Computed values

Y-Cu-Ga compound YCuGa₅ [P4/mmm]
functional: r²SCAN
resistivity from phonons at 300 K (in the basal plane): 18.71 μΩ cm
resistivity from phonons at 300 K (along c): 27.12 μΩ cm
electron-phonon coupling constant λ: 0.759
electrons' mean free path at 300 K: 5.810 nm

tantalum digermanide (TaGe₂) [I4/mmm]
functional: GGA-PBEsol
resistivity from phonons at 300 K (in the basal plane): 8.977 μΩ cm
resistivity from phonons at 300 K (along c): 13.14 μΩ cm
electron-phonon coupling constant λ: 0.265
electrons' mean free path at 300 K: 14.17 nm
measured: TaGe2 (P6222): resistivity = 70.5 μΩ cm (298 K)

Ca3PdAl3Ge2 [P-62m]
functional: r²SCAN
resistivity from phonons at 300 K (in the basal plane): 30.92 μΩ cm
resistivity from phonons at 300 K (along c): 43.64 μΩ cm
electron-phonon coupling constant λ: 0.339
electrons' mean free path at 300 K: 8.938 nm

platinum monogermanide (PtGe) [P4/nmm]
functional: r²SCAN
resistivity from phonons at 300 K (in the basal plane): 12.48 μΩ cm
resistivity from phonons at 300 K (along c): 10.35 μΩ cm
electron-phonon coupling constant λ: 0.204
electrons' mean free path at 300 K: 20.65 nm

Ta5W2 [R-3m]
functional: r²SCAN
resistivity from phonons at 300 K (in the basal plane): 12.92 μΩ cm
resistivity from phonons at 300 K (along c): 16.53 μΩ cm
electron-phonon coupling constant λ: 0.563
electrons' mean free path at 300 K: 5.854 nm

yttrium iridium cobalt silicide YIrCoSi₂ [I4̄m2], keeping the CaIrCoSi₂ lattice
functional: r²SCAN
resistivity from phonons at 300 K (in the basal plane): 20.68 μΩ cm
resistivity from phonons at 300 K (along c): 9.508 μΩ cm
electron-phonon coupling constant λ: 0.223
electrons' mean free path at 300 K: 12.14 nm

Ir-Zn-Ga compound Ir₂ZnGa [P4/mmm]
functional: r²SCAN
resistivity from phonons at 300 K (in the basal plane): 2.971 μΩ cm
resistivity from phonons at 300 K (along c): 3.207 μΩ cm
electron-phonon coupling constant λ: 0.124
electrons' mean free path at 300 K: 37.76 nm

yttrium silicide Y₃Si₂ [P4/mbm], keeping the Sc₃Si₂ lattice
functional: r²SCAN
resistivity from phonons at 300 K (in the basal plane): 89.95 μΩ cm
resistivity from phonons at 300 K (along c): 83.98 μΩ cm
electron-phonon coupling constant λ: 0.622
electrons' mean free path at 300 K: 2.259 nm

Sc-Pt-Zn-Ga compound ScPt₂Zn₂Ga₂ [R3̄m]
functional: r²SCAN
resistivity from phonons at 300 K (in the basal plane): 12.44 μΩ cm
resistivity from phonons at 300 K (along c): 53.12 μΩ cm
electron-phonon coupling constant λ: 0.457
electrons' mean free path at 300 K: 7.957 nm

Ta₃V₂CN₄ [P6̄m2]
functional: r²SCAN
resistivity from phonons at 300 K (in the basal plane): 27.59 μΩ cm
resistivity from phonons at 300 K (along c): 309.4 μΩ cm
electron-phonon coupling constant λ: 0.321
electrons' mean free path at 300 K: 5.944 nm

Ba-Ir compound Ba₂Ir [P6₃mc]
functional: r²SCAN
resistivity from phonons at 300 K (in the basal plane): 102.0 μΩ cm
resistivity from phonons at 300 K (along c): 83.67 μΩ cm
electron-phonon coupling constant λ: 0.551
electrons' mean free path at 300 K: 3.516 nm

zirconium tungsten germanide ZrWGe [P6̄2m]
functional: GGA-PBEsol
remark: doubtful
resistivity from phonons at 300 K (in the basal plane): 273.4 μΩ cm
resistivity from phonons at 300 K (along c): 97.34 μΩ cm
electron-phonon coupling constant λ: 1.353
electrons' mean free path at 300 K: 1.014 nm

Nb-Mo compound Nb₃Mo₂ [I4/mmm]
functional: r²SCAN
resistivity from phonons at 300 K (in the basal plane): 5.926 μΩ cm
resistivity from phonons at 300 K (along c): 8.365 μΩ cm
electron-phonon coupling constant λ: 0.340
electrons' mean free path at 300 K: 11.30 nm
measured: Nb0.6Mo0.4 (alloy, Im-3m): electron–phonon coupling constant = 0.399 (by McMillan's formula, McMillan formula)

PdMg5 [P-62m]
functional: GGA-PBEsol
resistivity from phonons at 300 K (in the basal plane): 6.553 μΩ cm
resistivity from phonons at 300 K (along c): 5.909 μΩ cm
electron-phonon coupling constant λ: 0.254
electrons' mean free path at 300 K: 17.60 nm

ZrTi₃N₂S₂ [P3m1]
functional: r²SCAN
resistivity from phonons at 300 K (in the basal plane): 20.59 μΩ cm
resistivity from phonons at 300 K (along c): 44.70 μΩ cm
electron-phonon coupling constant λ: 0.467
electrons' mean free path at 300 K: 5.249 nm

Pd-In compound Pd₅In [P6̄2m]
functional: r²SCAN
resistivity from phonons at 300 K (in the basal plane): 8.070 μΩ cm
resistivity from phonons at 300 K (along c): 12.04 μΩ cm
electron-phonon coupling constant λ: 0.182
electrons' mean free path at 300 K: 16.49 nm